First-principles data

compound	space group	system	method	average volume per atom [A^3/atom]	experiment
Ca6SO2F6	P-31m	-	r2SCAN+D3(BJ)	14.7	-
CoGe2	P42/mnm	+3% biaxial strain in the (001) plane	PBEsol	16.7	-
Sc4CoAg2Ga	R-3m, #166	-	HSE06	18.5	-
Ti2Nb2MoNi	P4mm, #99	-	PBEsol	15.4	-
Li4CuBr5	R3m, #160	-1% uniaxial strain along [11-20]	HSE06	24.6	-
ordered In0.25Al0.75Sb0.75As0.25	P3m1, #156	-	PBEsol	28.9	-
Ba2InSnAs	P21/m	-	r²SCAN	35.4	-
CaIn2GeCl6	R3, #146	-	HSE06	29.9	-
MnCoFe2	P4/mmm, #123	-	MACE-MPA-0 (machine-learned potential)	11.5	-
RhCo2Ni8	C2/m	-	PET-OMat-S (machine-learned potential)	11.1	-
half-Heusler ErPdBi	-	-	r²SCAN	24.7	-
ScHfYTi5	Amm2	-	MACE-MPA-0 (machine-learned potential)	19.9	-
CdSb2	I4122, #98	-	LDA	29.9	-
BaMgAu	P-62m, #189	+3% uniaxial strain along [11-20]	PBEsol	28.2	-
SrNiCoSn2	P4/nmm, #129	-	PBEsol	20.1	-
BeP2 (beryllium diphosphide)	P21/c, #14	-0.5% biaxial strain in the (010) plane	r²SCAN	16.1	-
C3Se8	P-1, #2	-	PET-OMat-S+D3(BJ) (machine-learned potential)	22.5	-
Ni9ZnAs2	P4/mmm	-	r²SCAN	11.1	-
ordered PbS0.5Te0.5	P-1, #2	-	HSE06	30.3	-
PtNi3S6	R-3, #148	R-3 order with 50% unlike pairs	r2SCAN+rVV10	15.3	-
CaYCu2Ga	Imm2, #44	-	PBEsol	19.3	-
HgSnZn2Te4	C2/m, #12	-	PBEsol	25.5	-
LiCoC4O4	P-43m	-	HSE06	17.3	-
La3YLu2O9	P3m1, #156	-2% biaxial strain in the (10-10) plane	r²SCAN	14.5	-
MgB4	Pnma	+2.4% biaxial strain in the (001) plane	PET-OMat-S (machine-learned potential)	9.3	unstrained MgB4 (Pnma): volume 9.04 Å³/atom (diffraction)
CoN	Fm-3m	-	PBEsol	7.7	-
Mo3S3Se2Te	P3m1, #156	-	r2SCAN+D3(BJ)	19.8	-
SnCdTeSe	P4/mmm, #123	at 1 GPa	r²SCAN	27.1	-
SrIr2B2	Fddd, #70	+4.5% biaxial strain in the (001) plane	r²SCAN	16.0	unstrained SrIr2B2 (Fddd): volume 15.19 Å³/atom (diffraction)
Cu4UO5	I4/m, #87	-	SevenNet-0+D3(BJ) (machine-learned potential)	11.6	-
KCoO2	R-3m, #166	-	PBEsol	10.9	KCoO2 (P4/nmm): volume 14.36 Å³/atom (diffraction)
Ag4Al3	I4mm, #107	-	BEEF-vdW	17.5	-